Simulation summary

compound & symmetry & system & observed & theory & cell volume per atom [Å3/atom] \\
\hline
Hf$_{4}$ZnN$_{2}$ & Cmcm, orthorhombic & - & - & r²SCAN & 15 \\
Rb$_{2}$LaPd$_{5}$As$_{2}$ & I4/mmm, tetragonal & - & - & r²SCAN & 24 \\
Ta2O5 & Pmmn & - & Ta2O5 (Pmmm): volume 12.73 Å³/atom (diffraction) & HSE06 & 14 \\
BaLaScIrSiO$_{3}$ & P4/nmm, tetragonal & - & - & r²SCAN & 17 \\
YTa$_{3}$O$_{9}$ & P2$_{1}$/m, monoclinic & - & - & r²SCANh & 12 \\
vanadium(V) oxide & P4/n, tetragonal & - & V2O5 (Pmmn): volume 12.80 Å³/atom (292 K, diffraction) & HSEsol & 13 \\
Mn$_{2}$PtB$_{2}$ & Cmmm, orthorhombic & ISPIN = 1 & - & r²SCAN & 9 \\
KHg$_{2}$AlTe$_{4}$ & I$\bar{4}$2m, tetragonal & - & - & r²SCAN+rVV10 & 34 \\
titanium monosulfide & P$\bar{6}$m2, hexagonal & - & TiS (R-3m): volume 14.86 Å³/atom (diffraction) & r²SCAN & 15 \\
Ni$_{6}$ZnSnN$_{2}$ & P4/mmm, tetragonal & - & - & r²SCAN & 11 \\
NaPt$_{3}$Cu$_{22}$ & P4/nmm, tetragonal & - & - & r²SCAN & 13 \\
Na$_{2}$BiSbO$_{6}$ & Pnn2, orthorhombic & - & - & r²SCAN & 13 \\